Computed values

## (1 1 0)-oriented Pb4Se3Te surface (No. 123), 9.3 Å film
hybrid DFT (HSE06) results
calculated E_g^dir: 1.095 eV

## AlPSe3 (R3)
DFT-LDA results
calculated E_g^dir: 1.067 eV

## BrCl2Cs3 (No. 164)
PBEsol+D3(BJ) results
calculated E_g^dir: 4.828 eV

## Ge2SSe (P21/c), sheet, 2 layers
hybrid DFT (HSE06) results
calculated E_g^dir: 1.994 eV
experimental value: bulk Ge2SSe (alloy, Pnma): smallest direct gap = 1.38 eV (polarised absorption and photoreflectance)